chalcopyrite ZnGeP2 (No. 122)
functional: HSE06+D3
calculated smallest direct gap: 1.98 eV
measured: smallest direct gap 2.39 eV (300 K, reflectance spectra)

Tl6SI4 (P4/mnc)
functional: vdW-DF-cx
formation energy: -0.55 eV/atom
measured: formation enthalpy -595.1 kJ/mol (298 K, EMF)

Cs3Sb2I9 (P-3m1)
functional: r²SCANh
formation energy: -1.05 eV/atom

Ta2K3AsSe11 (No. 9)
functional: vdW-DF-cx
average volume per atom: 27.2 A^3/atom
measured: volume 27.78 Å³/atom (diffraction)

Au2Tm (No. 139)
functional: PBE
average volume per atom: 20.5 A^3/atom
measured: volume 19.69 Å³/atom (diffraction)

Cr2Ca3Si3O12 garnet
functional: B3LYP
cell parameter a: 12.091 Å
measured: a = 11.999 Å (garnet, 299 K, X-ray diffraction)

tetragonal BiOI (No. 129), structure relaxed with r2SCAN+rVV10
functional: G₀W₀@r²SCAN, plus r²SCAN's shift by spin-orbit coupling
calculated band gap: 2.36 eV
measured: band gap 1.8 eV

rutile MgF2
functional: HSEsol
remark: the highest of several in any direction
zone-centre longitudinal optic mode frequency: 630 cm^-1

2H-MoSe2
functional: HSE06+D3
bulk elastic modulus: 69 GPa
measured: bulk modulus 45.7 GPa (2H, high-pressure X-ray diffraction)

Sn3HgCs2S8 (No. 19)
functional: vdW-DF2
average volume per atom: 33.9 A^3/atom
measured: volume 30.25 Å³/atom (293 K, diffraction)

α-Li3N, geometry optimized with r2SCAN
functional: QSGW with the vertex
calculated band gap: 2.89 eV
measured: band gap 2.2 eV (300 K)

Tl3AsSe3 (R3m)
functional: PBE0
cell parameter a: 10.152 Å
c lattice constant: 7.235 Å
measured: a = 9.87, c = 7.094 Å (single crystal)

BaCuSF (P4/nmm)
functional: r2SCAN
formation energy: -2.26 eV/atom

Bi12SiO20 (I23)
functional: r²SCAN+D3
average volume per atom: 15.5 A^3/atom
measured: volume 15.63 Å³/atom (diffraction)

paraelectric SbSI (No. 62), structure relaxed with r2SCAN+rVV10
functional: PBE0
calculated smallest direct gap: 3.02 eV
measured: smallest direct gap 1.88 eV (paraelectric, along c, 298 K, E parallel to c, absorption edge)

akimotoite (MgSiO3)
functional: PBE
average volume per atom: 9.1 A^3/atom
measured: volume 8.75 Å³/atom (diffraction)

ZnYCsSe3 (No. 63), structure relaxed with r2SCAN+rVV10
functional: B3LYP
calculated band gap: 3.49 eV
measured: band gap 2.41 eV ((010) face, optical)

anglesite (PbSO4)
functional: HSE06+D3
remark: D3 may have made this false
calculated band gap: 5.53 eV

Ca5(PO4)3F (P63/m)
functional: r²SCAN+D4
formation energy: -3.29 eV/atom
measured: formation enthalpy -13744 kJ/mol for Ca10(PO4)6F2 (apatite, 298.15 K)

β-MnS
functional: revTPSS
average volume per atom: 20.6 A^3/atom
measured: volume 21.95 Å³/atom (diffraction)

B1 CeS
functional: optB88-vdW
average volume per atom: 23.4 A^3/atom
measured: volume 24.11 Å³/atom (diffraction)

CaI2 (No. 164)
functional: optB86b-vdW
formation energy: -1.67 eV/atom
measured: formation enthalpy -537 kJ/mol (298 K)

Fe2YbO4 (No. 166)
functional: PBE+D3
remark: D3 may have made this false
cell parameter a: 3.422 Å
c lattice constant: 25.365 Å
measured: a = 3.455, c = 25.054 Å (X-ray diffraction)

Fe2LuO4 (No. 166)
functional: r²SCAN+rVV10
cell parameter a: 3.411 Å
c lattice constant: 24.845 Å
measured: a = 3.433 Å ((1,1)-type)